fcc Ni: theory against experiment

Longitudinal speed of sound. Calculations give 6.12 km/s with vdW-DF3-opt2, 6.291 km/s with PBEsol, 6.01 km/s with optB88-vdW, 5.878 km/s with RPBE, 5.855 km/s with revPBE, 6.306 km/s with r2SCAN+rVV10, 5.997 km/s with PBE, 5.73 km/s with EAM (force field), 6.297 km/s with AM05, 5.86 km/s with BEEF-vdW, 6.065 km/s with SevenNet-l3i5 (machine-learned potential), 6.261 km/s with r²SCAN, 6.503 km/s with LDA and 6.083 km/s with PBE+rVV10L. Experiment gives 5850 m/s, or 5.85 km/s, 5.8 km/s (isotropic material) and 5.6 km/s (approximate).

Bulk modulus. Calculations give 257 GPa with LDA, 182.4 GPa with revPBE, 226.9 GPa with AM05, 206.7 GPa with PET-OMat-S (machine-learned potential), 229 GPa with r2SCAN+D3, 219 GPa with r²SCAN, 225.9 GPa with r2SCAN+rVV10, 170 GPa with BLYP, 211 GPa with vdW-DF3-opt2, 228.3 GPa with PBEsol, 196.7 GPa with PBE, 214 GPa with r2SCANh, 199.4 GPa with optB88-vdW and 207.9 GPa with rev-vdW-DF2. In the lab it is 186 GPa (fcc).

Young's modulus. Calculations give 234.5 GPa with PW91, 274.3 GPa with LAK, 287 GPa with r2SCAN+D4, 317.1 GPa with SCAN, 229 GPa with revPBE, 253.9 GPa with optB86b-vdW, 274 GPa with r2SCANh, 276 GPa with PBE+D3, 298 GPa with LDA, 280.8 GPa with PBEsol, 258 GPa with vdW-DF3-opt2, 279 GPa with r²SCAN, 232.1 GPa with RPBE and 244.3 GPa with PBE. Experiment gives 210 GPa (298 K), 207 GPa (fcc, average), 215 GPa (99% Ni) and 200 GPa (annealed).

C12. Calculations give 191.7 GPa with SevenNet-0 (machine-learned potential), 196.8 GPa with revTPSS, 189.8 GPa with CHGNet 0.3.0 (machine-learned potential), 176.4 GPa with WC, 210 GPa with LDA, 175 GPa with PBE+D3, 157.7 GPa with PBE, 179.1 GPa with MACE-MPA-0 (machine-learned potential), 126 GPa with vdW-DF2, 184 GPa with PBEsol, 145.4 GPa with revPBE, 173 GPa with r²SCAN, 165.9 GPa with PBE+rVV10L and 156.8 GPa with LAK. Experiment gives 154.9 GPa (single crystal, 300 K).

Shear modulus. Calculations give 109.3 GPa with AM05, 94.36 GPa with PBE, 107 GPa with r2SCANh, 113.9 GPa with LDA, 108 GPa with r²SCAN, 90.14 GPa with rVV10, 108 GPa with PBEsol, 89.41 GPa with optB88-vdW, 94.06 GPa with WC, 68.71 GPa with CHGNet 0.3.0 (machine-learned potential), 69.7 GPa with vdW-DF2, 90.12 GPa with PW91, 85.37 GPa with ADP (force field) and 83.35 GPa with SevenNet-0 (machine-learned potential). In the lab it is 76 GPa (fcc).

Thermal expansion at 300 K. Calculations give 10.9 10⁻⁶/K with r²SCAN. Experiment gives 13 10⁻⁶/K (at STP), 13.3 10⁻⁶/K (>99% pure) and 13.4 10⁻⁶/K (fcc, 298 to 333 K).